{"formula": "BiNb₂Ge₂Sb", "sg": "P4mm", "xc": "PET-OMat-S (machine-learned potential)", "volume [Å³ per atom]": 20.1}
{"formula": "Ga4SeS2Te3", "sg": "Cm", "xc": "PBE+D3(BJ)", "volume [Å³ per atom]": 23.5}
{"formula": "MgLa₂TiO₆", "sg": "P2₁/c", "xc": "PBEsol", "volume [Å³ per atom]": 12.1, "measured": "volume = 12.10 Å³/atom (diffraction)"}
{"formula": "TiIrSi₂", "sg": "Pmc2₁", "xc": "r2SCAN", "volume [Å³ per atom]": 14.1}